DFT results

Crystal  Symmetry  Case  Theory  Remark  Result  experimental value
(010) LiBC5 surface  Amm2, #38  7.6 Å slab  PBEsol+D3  doubtful: it includes the strain energy of another functional's geometry  γ_surf 3.78 J m⁻²  -
Mo4SeS3Te4  -  neutral Mo vacancy (next to 3 S and 3 Te) in a sheet, 36-atom cell  r2SCAN meta-GGA  doubtful  total spin magnetic moment of the cell 0.000 Bohr magnetons  -
CuO  P42/mmc  (101) surface, 7.6 Å film  BLYP  -  electronic density of states near the Fermi level (within about 0.2 eV) 0.700 states/eV per atom  -
Si5C7  Cm, #8  -  PET-MAD-S 1.6 (machine-learned potential)  -  formation energy from the elements 0.42 eV atom⁻¹  -
HfZrS4  P2/m  neutral S interstitial, 24-atom cell, from the pure elements  r2SCAN+D3(BJ)  -  E_form 1.35 eV  -
SnGeBi4Te8  Cm, #8  -  rSCAN  -  calculated lowest direct bandgap 0.214 eV  -
Sc3AlN4  Pm-3m, #221  -  revPBE  doubtful: it includes the strain energy of another functional's geometry  mixing energy relative to ScN and AlN in the Fm-3m structure 120.9 meV/atom  -
Co3Pd  Imm2, #44  -  SevenNet-0 (machine-learned potential)  -  volume per atom 12.2 Å3/atom  -
Ni2ZnCu  Fm-3m, #225  -  DFT (PBE)  -  average vF 6.028 10⁵ m/s  -
HfO2  P4_2/nmc, #137  Sc replacing Hf, 12.5% Sc-doped  DFT (PBEsol)  -  cell parameter a 3.568 Å; lattice parameter c 5.089 Å; mean dopant-site bond length (CN = 4) 2.097 Å; change in cell volume per atom 0.095 %  -
(100) SrHBr surface  P4/nmm, #129  12.5 Å slab  HSE06@PBE  -  calculated lowest direct bandgap 4.725 eV  -
HfZrC2  R-3m, #166  neutral antisite Zr on the Hf sublattice, vs. pure elements, 28 atoms/cell  DFT-LDA  doubtful: it includes the strain energy of another functional's geometry  E_form 0.13 eV  -
InScAl2O6  R3, #146  -  HSE06 hybrid DFT  -  calculated bandgap 5.20 eV  -
In3GaAs2Sb2  Fmm2, #42  -  DFT (PBE)  -  calculated bandgap 0.00 eV  -
CrCo2Al  Fm-3m, #225  -  DFT (PBEsol)  -  cell parameter a 5.650 Å; ρ_calc 7.250 g/cm³; mean NN distance 2.446 Å; minimum interatomic distance 2.446 Å  a = 5.727 Å (L2_1, polycrystal, annealed 1100 K, 24 h)
ZnS  -  (10-10) thin film, ca. 10 Å thick  DFT (PBE)  -  ionization potential 6.00 eV  -
(11-20) Cd4SeTe3 surface  R3m, #160  9.2 Å slab  DFT (PBE)  -  mean NN distance 2.753 Å; separation of the film's two opposite outermost atomic planes 7.577 Å; minimum interatomic distance 2.626 Å  -
(010) In3PAs2 surface  Imm2, #44  12.8 Å slab  DFT (PBEsol)  -  calculated bandgap 0.73 eV  bulk In3PAs2 (alloy, F-43m): band gap = 0.7 eV (0 K, transmission edge and photoluminescence)
Li2Si  R-3m, #166  neutral antisite Si on the Li sublattice (13-fold site), supercell of 24 atoms  r2SCAN meta-GGA  -  electronic density of states near the Fermi level (within about 0.4 eV) 0.223 states/eV per atom  -
BiSb3S6  Cm, #8  -  PET-OMAD-S+D3(BJ) (machine-learned potential)  doubtful: it relaxed to a cell whose proportions differ from the given one's by over 8%  arithmetic mean of the Voigt and Reuss shear moduli 19.50 GPa; VRH Young's modulus 49.99 GPa; maximum zone-centre vibrational frequency of the computational cell 312.2 cm-1; mixing energy relative to Sb2S3 and Bi2S3 in the C2/m structure 7.899 meV/atom; νH 0.282  -
(100) MoGeSi surface  Pmn2_1, #31  10.1 Å slab  DFT-LDA  -  γ_surf 2.35 J m⁻²  -
WSSe  P3m1, #156  free-standing 2D crystal, 4-layer-thick film  r2SCAN+D3(BJ)  -  cleavage energy 0.51 J m⁻²  -
SrCaTi2O6  I-42m, #121  -  DFT (PBEsol)  -  cell parameter a 5.407 Å; lattice parameter c 7.809 Å; ρ_calc 4.646 g/cm³; mean NN distance 2.057 Å; minimum interatomic distance 1.949 Å  -
Pd5Pt3Se8  P1  -  r2SCAN meta-GGA  doubtful: it includes the strain energy of another functional's geometry  formation energy from the elements -0.39 eV atom⁻¹  -